Simulation summary

Formula; Symmetry; System; Functional; Remark; Result; experiment
FeRh2In; P4/mmm; -; WC; doubtful: it includes the strain energy of another functional's geometry; formation enthalpy -0.20 eV per atom; -
rock-salt InTe; -; -; MACE-MPA-0 (machine-learned potential); -; bulk modulus 36 GPa; bulk modulus = 69.7 GPa (6-coordinate)
CsPdC2N2Br; I4/mmm; pressurized to 8 GPa; DFT-HSE06; -; ΔV/V_0 -23.62 %; -
Hf6Si2BC; C2/m; -; PET-OMat-S (machine-learned potential); -; bulk modulus 155 GPa; -
InMnGaCl6; P312; -; MS2; -; computed band gap E_g 1.93 eV; -
HgCd3S3Te; P3m1; -; DFT-PBEsol; -; cell volume per atom 27.2 A^3/atom; -
Sr3Sc2O6; I4/mmm; [100]–[001] shear strain: +2.25%; DFT-r2SCAN; -; electron effective mass 1.31 m0; -
SrYMg4Pt2; Amm2; -; MACE-MPA-0 (machine-learned potential); without LO-TO splitting; highest-frequency Γ mode without LO–TO splitting 247 1/cm; -
SrWF6; Fm-3m; -; PET-OMat-S (machine-learned potential); -; cell volume per atom 22.0 A^3/atom; -
Ba2Ag2Pd2Sb3; I-4m2; -; DFT-PBEsol; -; bulk modulus 62 GPa; -
PdRuSi2; P4mm; lattice fixed to that of NiPdSi2; DFT (LDA); -; "average DOS within approximately ±0.2 eV of the Fermi level 0.586 states/eV per atom; mean magnitude of the group velocity on the Fermi surface 2.656 10⁵ m/s"; -
beta1-Ni3Si; -; +2% isotropic strain within the (110) plane; MACE-MPA-0 (machine-learned potential); -; "strain energy per atom 10.08 meV per atom; average in-plane stress (σ_xx + σ_yy)/2 (tensile > 0) 7.238 GPa"; -
C2H8ClN5O; P-1; -4.5% uniaxial strain along [001], other dimensions held; r2SCAN+D3(BJ); doubtful; directionally averaged hole effective mass (harmonic mean) 3.941 m0; -
CrPtF6; P-1; FM; DFT-r2SCAN; -; computed band gap E_g 1.27 eV; -
Te2I; C2/m; -; LC-ωPBE; -; computed minimum direct energy gap 5.526 eV; -
Mo2TiZr2N5; R3m; -; DFT-PBEsol; -; cell volume per atom 10.5 A^3/atom; -
Hf2Sn3Se10; P-3m1; -; MS-B86bl; -; electron effective mass 0.40 m0; -
Zr2MnSi2; C2/m; -; DFT-r2SCAN; -; bulk modulus 162 GPa; -
Ti4Ni4GeSi3; Pm; +0.5% [100] uniaxial strain; DFT (LDA); -; average DOS within approximately ±0.4 eV of the Fermi level 0.535 states/eV per atom; -
Cs2NpI6; Fm-3m; -; DFT-r2SCAN; -; largest local magnetic moment (spin contribution) 3.264 μ_B; -
Pt5Ni4Co; P4/mmm; -; PBEsol+DMFT; -; "largest screened d-shell local moment in the paramagnetic phase 1.226 μ_B; maximum instantaneous local moment of a d shell 1.774 μ_B; quasiparticle mass enhancement factor m*/m_b 1.919"; -
C4H5N3O2; P1; at 2 GPa; rVV10; doubtful: it relaxed to a cell whose proportions differ from the given one's by over 8%; directionally averaged hole effective mass (harmonic mean) 1.250 m0; -
Ti2V2SSe7; P3m1; -; DFT (LDA); -; magnetic moment 0.11 Bohr magnetons per atom; -
C10F8; P21/c; -; r2SCAN+D4; -; computed minimum direct energy gap 3.260 eV; -
rutile VO2; P42/mnm; +1.5% [110] uniaxial strain; DFT-r2SCAN; -; cell volume per atom 9.9 A^3/atom; unstrained VO2 (P42/mnm): volume = 9.77 Å³/atom (diffraction)
CaAg2GeS4; I-42m; uniaxial [001] strain of -1.5%, laterally clamped; vdW-DF3-opt1; -; average DOS within approximately ±0.2 eV of the Fermi level 0.016 states/eV per atom; -
V4Fe2NiPtSn4; I-4; -; DFT-PBEsol; -; lowest q = 0 optical phonon frequency ν_opt (minus sign if imaginary) 71.45 1/cm; -
ZrSi2; P6222; -; DFT-r2SCAN; -; cell volume per atom 16.6 A^3/atom; ZrSi2 (Cmcm): volume = 16.79 Å³/atom (diffraction)
InGa3As3Sb; P3m1; -; PET-MAD-S 1.6 (machine-learned potential); -; "G_H 32.86 GPa; Young's modulus (Voigt–Reuss–Hill average) 82.78 GPa; single-crystal elastic constant C11 103.4 GPa; single-crystal elastic constant C12 39.44 GPa; single-crystal elastic constant C13 25.72 GPa; single-crystal elastic constant C33 128.8 GPa"; -
C6H18BGaO; P21/c; -; revPBE0; -; computed minimum direct energy gap 7.771 eV; -
PtCu6In; P-6m2; -; PET-OMat-S (machine-learned potential); -; lowest q = 0 optical phonon frequency ν_opt (minus sign if imaginary) 45.17 1/cm; -
Ca2ZrSnO6; Pm; -; DFT-r2SCAN; -; computed minimum direct energy gap 3.777 eV; -